ordered Sc0.75Al0.25N (space group I4/mmm), -1% equibiaxial strain in (001); vdW-DF-cx; volume per atom: 10 A^3/atom
wurtzite CdTe (space group P63mc), at 4 GPa; hybrid DFT (HSE06); volume per atom: 33 A^3/atom [measured: CdTe (F-43m) at ambient pressure: volume = 34.01 Å³/atom (diffraction)]
A15 InNb3, external pressure of 6 GPa; PET-MAD-S 1.6 (machine-learned potential); volume per atom: 18 A^3/atom [measured: InNb3 (Pm-3n) at ambient pressure: volume = 18.64 Å³/atom (diffraction)]
PbSr3O4 (space group Amm2), +4.5% equibiaxial strain in (100); PET-OMat-S (machine-learned potential); volume per atom: 19 A^3/atom
chalcopyrite MgSiN2, external pressure of 5 GPa; DFT (LDA); volume per atom: 10 A^3/atom
wurtzite-derived Mg2PN3; DFT (LDA); volume per atom: 11 A^3/atom [measured: volume = 10.87 Å³/atom (diffraction)]
CsCN (space group Pmmn); hybrid DFT (HSE06); volume per atom: 32 A^3/atom
PbAlP (space group R3m); SevenNet-0 (machine-learned potential); volume per atom: 26 A^3/atom
GaCdAsSe (space group R3m); DFT (r2SCAN); volume per atom: 26 A^3/atom
ordered Rb2S0.5Se0.5 (space group P4/mmm); WC; volume per atom: 40 A^3/atom
Pd2LaCaAs2 (space group P-3m1), [11-20] axis strained uniaxially by +2.4%; DFT (r2SCAN); volume per atom: 22 A^3/atom
BiScSb2S6 (space group R3m); DFT (LDA); volume per atom: 22 A^3/atom
Pt2NiCuAl2 (space group R3m); PET-OMat-S (machine-learned potential); volume per atom: 16 A^3/atom
W4TaTi (space group Cmmm); hybrid DFT (HSE06); volume per atom: 16 A^3/atom
Zn4ScLa (space group P6/mmm); HSE12+SOC; volume per atom: 21 A^3/atom
Zn3Pt2Nb (space group P4/mmm); DFT (r2SCAN); volume per atom: 15 A^3/atom